Simulation summary

C13H14N2O3 [P-1] by r2SCAN+rVV10 -> conduction-band density-of-states effective mass 6.6 m₀, effective density of states in the conduction band at 300 K 4.3e+20 cm^-3, energy separation to the next conduction band 0.05 eV, m_h* 3.0 m₀, hole DOS effective mass 5.8 m₀, hole effective density of states (Nv) at 300 K 3.5e+20 cm^-3
K2Ce2NpS6 [C2/m] by HSE06 -> calculated E_g 2.33 eV
SrHf2F10 [C2/c] by r²SCAN -> modulus of the hafnium nuclear quadrupole coupling e²Qq/h 873 MHz, highest Hf NQR frequency 185 MHz
Au2PdSn [P4/mmm] by r²SCAN -> imaginary part of the interband dielectric function at 3 eV 14, imaginary part of the interband dielectric function at 5 eV 6.8
Ca3La2Ir3O14 [C2/m] by r²SCAN -> elastic stiffness constant C11 263 GPa, elastic stiffness constant C12 109 GPa, elastic stiffness constant C13 95.9 GPa, elastic stiffness constant C22 296 GPa, elastic stiffness constant C23 95.9 GPa, elastic stiffness constant C33 219 GPa
VAsTe4 [C2/m] by HSE06 -> calculated E_g 0.00 eV
Nb2PdTe4 [C2/m] by HSE06 -> calculated E_g 0.00 eV
Mg3Au2Ga2 [Cmmm] by r²SCAN -> average QTAIM charge of Mg 1.59 e, average QTAIM charge of Au -1.72 e, average QTAIM charge of Ga -0.66 e
Hg3ZrS2Cl6 [P21/c] by r2SCAN+rVV10 -> nearest-neighbour Hg–S distance 2.40 angstrom, nearest-neighbour Zr–Cl distance 2.47 angstrom
Y2Rh5CuSi2 [P4/mbm] by r²SCAN -> principal EFG component V_zz at the Si site -1.20 ×10²¹ V/m², η of the EFG at Si 0.65
Ag4SF4 [C2/m] by r²SCAN -> elastic stiffness constant C46 -0.7 GPa
Na3Cu2O4 [P21/c] by r2SCAN shifted to the HSE06 gap -> refractive index n for 589 nm light polarised at 5° to the c axis 1.73, RI at 589 nm (almost normal to the bc plane) 2.38, refractive index along the b axis at 589 nm 3.03
Cu5Al2Si [Pbam] by r²SCAN -> orbital-resolved DOS at E_F for Cu 3d (eV⁻¹ per Cu atom) 0.091, orbital-resolved DOS at E_F for Al 3p (eV⁻¹ per Al atom) 0.33, orbital-resolved DOS at E_F for Si 3p (eV⁻¹ per Si atom) 0.30
LiMgHgF6 [C2/c] by r²SCAN -> total magnetic moment per atom 0.00 Bohr magnetons per atom
CsCo2AsBr8 [R-3] by r2SCAN+U+rVV10 shifted to the HSE06 gap -> absorption threshold for vertical transitions at α = 1 μm⁻¹ 3.29 eV, calculated blueshift of the absorption onset from the bandgap 0.02 eV, absorption threshold for vertical transitions at α = 10 μm⁻¹ 3.49 eV, α at 589 nm (direct transitions only) 0.00 per μm, limiting efficiency of a 0.5-micrometre-thick solar cell based on the direct absorption spectrum 2.3 %
Mn2ZnC [R3m] by r²SCAN -> nearest-neighbour Mn–C distance 1.97 angstrom, nearest-neighbour Mn–Zn distance 2.70 angstrom
TaSbO4 [Pc] by r²SCAN -> calculated E_g 2.73 eV [observed: TaSbO4 (Pna21): band gap 3.7 eV (powder, diffuse reflectance)]
BaGaAsF [P4/nmm] by r²SCAN -> unscreened plasma energy of the conduction electrons 4.49 eV, minimum unscreened ħω_p over polarizations 0.34 eV, lowest-energy plasmon 8.10 eV, interband absorption edge 1.08 eV, fraction of incident sunlight absorbed by an opaque specimen 58 %, T_lum (film thickness 10 nm) 41 %
Hf2Pd9Sn [P4/mmm] by r²SCAN -> calculated E_g 0.00 eV
Gd2HfS5 [Pnma] by r²SCAN -> m_h* along c 0.49 m₀, hole eff. mass (b direction) 0.76 m₀, hole effective mass along a 1.0 m₀
La2ZnPtO6 [R-3] by r²SCAN -> calculated E_g^dir (with SOC) 2.19 eV
Ba8IrPdPt2 [Cmmm] by r²SCAN -> imaginary part of the interband dielectric function at 0.5 eV 17, imaginary part of the interband dielectric function at 0.75 eV 23, imaginary part of the interband dielectric function at 1 eV 20, imaginary part of the interband dielectric function at 1.25 eV 17, imaginary part of the interband dielectric function at 1.5 eV 16, imaginary part of the interband dielectric function at 2 eV 8.2
CsW(PO4)2 [C2/m] by r2SCAN+U -> distance to the convex hull 0.0 meV/atom, density ρ 4.33 g cm⁻³
RbCuTe [P-6m2] by r2SCAN+rVV10 -> nearest-neighbour Cu–Te distance 2.56 angstrom, nearest-neighbour Rb–Cu distance 3.69 angstrom